{"compound": "ThC", "space_group": "Cmcm", "lab value": "ThC (Fm-3m): volume 24.46 Å³/atom (diffraction)", "method": "r²SCAN", "cell volume per atom [Å^3/atom]": 19.6}